ZrMoN2 [P-6m2] was studied in MACE-MPA-0 (machine-learned potential) (remark: without LO-TO splitting), where its highest Γ-point phonon frequency equals 443 cm-1.
Fe4AsPCl2 [P4mm] (+3% biaxial strain in the (001) plane) was studied in PBE+D3(BJ), where its strain perpendicular to the (001) plane equals -2.267 %.
Within PET-OMat-S (machine-learned potential), diamond (C) (under biaxial strain of -0.5% in the (111) plane) is found to have a mean atomic volume of 6 A^3/atom. As measured, unstrained C (Fd-3m) has a volume of 5.67 Å³/atom (diffraction).
Within r2SCAN, Fe₃Si [Pm-3m] (constrained to the Fe₃Ge lattice) (remark: doubtful; without LO-TO splitting) is found to have a highest Γ-point phonon frequency of 320 cm-1.
Within SevenNet-0 (machine-learned potential), ZrTiGeSi₃ [C2] (under biaxial strain of +1% in the (001) plane) is found to have a total energy per atom referenced to zero strain of 2.468 meV atom⁻¹ and an avg. in-plane stress (+ = tension) of 2.438 GPa.
Within rev-vdW-DF2, a nanosheet of Sb₂Se₂Te (in-plane strain: +3%, biaxial) (remark: doubtful) is found to have a valence band maximum below the vacuum level of 4.5 eV.
Within PBEsol, Heusler Rh₂CuSn (+3.6% equibiaxial strain in (001), other strain components zero) is found to have a wavenumber of the lowest-lying optical phonon at the Brillouin zone centre (negative if imaginary) of 132.5 cm-1.
Within PBEsol, FeCo₃ [Pmmm] is found to have a net magnetic moment μ of 1.8 Bohr magnetons per atom.
Within r2SCAN, a nanosheet of Sn₂SbPCl₂ is found to have a hole effective mass (harmonic mean over directions) of 0.172 mₑ.
Fe₅B₂Si [I4/mcm] (under biaxial strain of -1.6% in the (001) plane) was studied in PBE, where its cell parameter a equals 5.419 Å, its unit-cell edge length c equals 10.47 Å, its density ρ equals 7.104 g cm⁻³, its avg. NN distance r_NN equals 2.088 Å, its shortest center-to-vertex distance in the Si coordination polyhedron equals 2.342 Å and its longest Si–neighbour distance in the first coordination sphere equals 2.618 Å. As measured, unstrained Fe5B2Si (Cr5B3 type, I4/mcm) has a = 5.54, c = 10.32 Å.
Cu₂Sc₃GaO₈ [R-3m] was studied in MACE-MPA-0 (machine-learned potential), where its mean atomic volume equals 12 A^3/atom.
Within CHGNet 0.3.0 (machine-learned potential), RuCo3Si4 [R3] is found to have a mean atomic volume of 11 A^3/atom.